Computed values

Task: estimate the r²SCAN result for TaReC (P4/nmm).
Answer: net spin moment 0.00 Bohr magnetons per atom

Q: What does HSE give for TaPaGa₂Ca₄O₁₂ (P1̄, triclinic)?
A: The calculated Eg^dir is 5.35 eV and the calculated band gap including spin-orbit coupling is 5.06 eV.

Q: What does r²SCAN give for Zn₃Rh₃Ni₂CoFe (R3m, rhombohedral)?
A: The calculated E_gap is 0.00 eV.

Task: estimate the HSE result for SnPb₃O₈ (Immm, orthorhombic).
Answer: calculated E_gap 0.49 eV

Q: What does r²SCAN give for Fe₄ScP₂ (P4₂/mnm, tetragonal)?
A: The formation energy from the elements is -0.61 eV atom⁻¹.

Task: estimate the r2SCAN+U result for NiAl₂O₄ (nickel aluminum oxide) (Imma, orthorhombic).
Answer: modulus of elasticity in shear 82 GPa and tensile modulus 218 GPa

Task: estimate the HSE result for SrSi4O9 (C2).
Answer: mean atomic volume 14.5 Å³ per atom

Task: estimate the r²SCAN result for L12 Pt₃Y.
Answer: formation energy from the elements -1.06 eV atom⁻¹
When it is measured, the formation enthalpy is -347.6 kJ/mol (direct synthesis calorimetry).

Task: estimate the r²SCAN result for BeAl2SiN4 (C2221).
Answer: theoretical density 3.15 g/cc, energy above the convex hull of competing phases 53 meV atom⁻¹ and energy of cohesion 5.81 eV atom⁻¹

Q: What does r2SCAN+rVV10 give for Ga₂Zr₆Sc₃Ge₆Te (P4̄m2, tetragonal)?
A: The net spin moment is 0.00 Bohr magnetons per atom.

Task: estimate the r²SCAN result for Tl₃Sr₅H (I4/mcm, tetragonal).
Answer: theoretical density 5.73 g/cc and energy of cohesion 2.41 eV atom⁻¹

Q: What does RPBE give for the RhAgTe₄ (001) surface (Cmcm, orthorhombic) (slab: large)?
A: The OH adsorption energy (RPBE) is 0.76 eV, the OOH adsorption energy (RPBE) is 4.04 eV and the DFT-RPBE adsorption energy of OH relative to that of OOH is -3.29 eV.

Q: What does DFT-LDA give for SnPbYGe (Cmcm, orthorhombic)?
A: The theoretical density is 8.37 g/cc, the energy above the convex hull of competing phases is 81 meV atom⁻¹ and the DOS at EF is 0.42 per eV per atom.

Task: estimate the r2SCAN+rVV10 result for CsTh2As2P (P3m1).
Answer: lowest antisite pair formation energy 4.52 eV

Task: estimate the r2SCAN+rVV10, without spin-orbit coupling, averaged at 300 K, over all directions result for TiBiKO₄ (P2₁/c, monoclinic).
Answer: ⟨mh*⟩ 3.12 m_e

Q: What does r²SCAN give for Rh₃ScGe₂ (P6mm, hexagonal)?
A: The net spin moment is 0.00 Bohr magnetons per atom.